First-principles data

* AuBiIn<sub>2</sub> (space group R3m): r²SCAN+D4 N(E) within ~0.2 eV of E<sub>F</sub> 0.377 states/eV per atom, ⟨v<sub>F</sub>⟩ 9.169 10⁵ m/s
* ordered Ge<sub>1.5</sub>Si<sub>1.5</sub>N<sub>4</sub> (space group R3), -3% [0001] uniaxial strain: LC-ωPBE (remark: doubtful: the step to a band edge, which was taken from another method's bands, may not hold here) computed band gap E<sub>g</sub> 10.5 eV
* orthorhombic Bi2Se3 (space group Pnma): DFT (PBEsol) atomic volume 27 Å3/atom; vs lab value: volume = 28.11 Å³/atom (diffraction)
* TiNiAgAl (space group F-43m): r²SCAN-L atomic volume 15 Å3/atom
* TiAl3-type InPd<sub>3</sub> (space group I4/mmm): PET-OMat-S (machine-learned potential) atomic volume 16 Å3/atom
* MoTi<sub>3</sub> (space group Imma): DFT-LDA (remark: doubtful: it includes the strain energy of another functional's geometry) E<sub>f</sub> 0.0 eV/atom
* Cs3KAg2As2 (space group Pm), on the lattice of Cs3KAg2P2: TPSS hole effective mass (harmonic mean over directions) 1.784 m₀
* Fe<sub>2</sub>Ni<sub>3</sub>Pd<sub>2</sub> (space group C2/m), (001) in-plane biaxial strain of +0.8%: r2SCAN meta-GGA N(E) within ~0.2 eV of E<sub>F</sub> 0.808 states/eV per atom, electron spin polarization in an energy window around E<sub>F</sub> -68.65 %, largest single-site spin moment (m<sub>max</sub>) 3.138 μB
* IrPt5 (space group C2/m), at 8 GPa: HSE12 N(E) within ~0.2 eV of E<sub>F</sub> 0.819 states/eV per atom
* PbGeTeO6 (space group P-6c2): mBJ computed minimum direct band gap 3.893 eV
* OsRuZr<sub>8</sub> (space group P-1), +0.8% [001] uniaxial strain: HSE06 hybrid DFT atomic volume 21 Å3/atom
* Hf<sub>7</sub>O<sub>16</sub>Pb<sub>2</sub> (space group R-3), shear strain of +1.8% between the [1-100] and [0001] directions: HSE06 hybrid DFT computed minimum direct band gap 4.876 eV, energy difference ΔE with respect to the unstrained lattice 1.270 meV/atom, shearing stress (τ) 1.810 GPa
* PtAu3Cu2Al10 (space group Amm2): EAM (force field) (remark: doubtful: it relaxed to a cell whose proportions differ from the given one's by over 8%; without LO-TO splitting) top zone-centre optical mode 305 cm-1
* CuLa<sub>3</sub>S<sub>7</sub>Ti (space group P6<sub>3</sub>): r2SCAN meta-GGA (remark: doubtful) hole effective mass (harmonic mean over directions) 2.208 m₀
* CoGeMn<sub>4</sub> (space group Cmmm): PBEsol+DMFT largest long-lived d-shell local moment in the paramagnetic state 1.397 μB, largest unscreened (instantaneous) d-shell local moment 2.409 μB, quasiparticle mass enhancement 2.525
* Au<sub>2</sub>PRbSe<sub>4</sub> (space group I222), (001) in-plane biaxial strain of +2.25%: PET-MAD-S 1.6 (machine-learned potential) energy difference ΔE with respect to the unstrained lattice 4.477 meV/atom, avg. in-plane stress (+ = tension) 1.072 GPa
* NbMoWSSe5 (space group Cm), +1.2% biaxial strain in the (001) plane: rev-vdW-DF2 computed band gap E<sub>g</sub> 0.0 eV
* LaAlSiO5 (space group C2/c): DFT (PBEsol) (remark: doubtful) hole effective mass (harmonic mean over directions) 2.974 m₀
* PtS<sub>6</sub>Zr<sub>2</sub> (space group P-31m), (0001) in-plane biaxial strain of +1%: r²SCAN+D3(BJ) median photon energy hν for optical transitions 3.726 eV, energy difference ΔE with respect to the unstrained lattice 1.706 meV/atom, avg. in-plane stress (+ = tension) 1.303 GPa
* MoRu<sub>2</sub>Ti<sub>3</sub> (space group P-3m1): MACE-MPA-0 (machine-learned potential) E<sub>f</sub> -0.5 eV/atom
* SiSn<sub>2</sub>Ti<sub>3</sub>Zr<sub>3</sub> (space group P-62m): r²SCAN+SOC N(E) within ~0.2 eV of E<sub>F</sub> 0.515 states/eV per atom
* Ba<sub>2</sub>CoMg<sub>4</sub>Pt (space group Pm): MACE-MPA-0 (machine-learned potential) atomic volume 27 Å3/atom
* YSeF (yttrium selenide fluoride) (space group C2/m): DSH computed minimum direct band gap 3.970 eV
* DyNaO<sub>2</sub> (space group R-3m): DFT (PBEsol) density ρ 6.603 g/cc, mean nearest-neighbour distance 2.338 Å, length of lattice vector a 3.387 Å, unit cell dimension c 16.52 Å, average distance from the Na site to its 6 nearest neighbors 2.515 Å
* Ca<sub>2</sub>KPb<sub>2</sub>Rb<sub>3</sub> (space group Pm): r2SCAN meta-GGA atomic volume 52 Å3/atom
* InAlTe2 (space group R-3m): TM computed band gap E<sub>g</sub> 0.0 eV
* CuP2MoSe6 (space group C2/m): optPBE-vdW computed band gap E<sub>g</sub> 0.0 eV
* ReRu<sub>2</sub>Sb (space group I4/mmm): SevenNet-0 (machine-learned potential) (remark: without LO-TO splitting) top zone-centre optical mode 117 cm-1
* In2VF6 (space group C2/m), spins alternating (001) planes: PBE0 largest single-site spin moment (m<sub>max</sub>) 1.017 μB
* TaZn2 (space group Fd-3m): r2SCAN meta-GGA K<sub>0</sub> 169 GPa
* As<sub>3</sub>Ga<sub>2</sub>K<sub>2</sub> (space group P2<sub>1</sub>/c), +2.25% [100] uniaxial strain: DFT (PBEsol) electron effective mass m* 0.15 m₀
* H<sub>6</sub>Rb<sub>2</sub>Si (space group Fm-3m): BLYP computed band gap E<sub>g</sub> 2.2 eV